2H-silicon carbide in P6$_3$mc, No. 186, -1.5% uniaxial strain along [11-20], other dimensions held; GFN1-xTB (tight binding); ΔE vs. the undeformed cell: 3.216 meV atom⁻¹; tension-positive uniaxial stress: -6.134 GPa
spinel cadmium indium selenide in Fd$\bar{3}$m, No. 227; DFT-r2SCAN; Hill-averaged shear modulus G$_H$: 18.66 GPa; Hill-averaged Young's modulus: 50.79 GPa; elastic tensor component C$_{11}$: 71.86 GPa; elastic tensor component C$_{12}$: 55.27 GPa; elastic tensor component C$_{44}$: 31.83 GPa
rutile (titania), +1% biaxial strain in the (001) plane; PET-OMat-S (machine-learned potential); ΔE vs. the undeformed cell: 2.204 meV atom⁻¹; average in-plane stress (σ$_{xx}$ + σ$_{yy}$)/2 (tensile > 0): 3.267 GPa
ZrTiO4 in P21/m, at 9 GPa; DFT-r2SCAN; average volume per atom: 10.4 Å^3/atom
MgCdSSe in R3m, No. 160, +0.75% uniaxial strain along [11-20]; DFT-PBEsol; orientationally averaged effective hole mass (harmonic average): 0.391 m₀; ΔE vs. the undeformed cell: 0.181 meV atom⁻¹; tension-positive uniaxial stress: 0.346 GPa
WMoS$_2$Se$_2$ in P3m1, No. 156; DFT (LDA); average volume per atom: 18.1 Å^3/atom
In3Al3N4As2 in P3m1, +1.5% biaxial strain in the (0001) plane; MACE-MPA-0 (machine-learned potential); ΔE vs. the undeformed cell: 3.793 meV atom⁻¹; average in-plane stress (σ$_{xx}$ + σ$_{yy}$)/2 (tensile > 0): 2.296 GPa
Mn$_2$GaB in Pmn2$_1$, No. 31; LDA (VWN); DOS near E$_F$ (about ±0.2 eV): 0.764 states/eV per atom; spin polarisation near the Fermi level: 0.45 %; maximum atom-resolved spin moment: 2.014 Bohr magnetons
yttrium orthoaluminate in R$\bar{3}$, No. 148; DFT-PBEsol; average volume per atom: 11.2 Å^3/atom [experiment: YAlO3 (P63/mmc): volume 12.34 Å³/atom (diffraction)]
TaNbS$_8$ in P422, No. 89; DFT-PBEsol; elastic tensor component C$_{33}$: 180.4 GPa; elastic tensor component C$_{44}$: 41.69 GPa
Co$_4$GeSi$_3$ in R3, No. 146; PET-OMat-S (machine-learned potential); average volume per atom: 11.3 Å^3/atom
KFe$_2$Sb$_2$ in I4/mmm, No. 139; SCAN; net magnetization: 0.87 μB/atom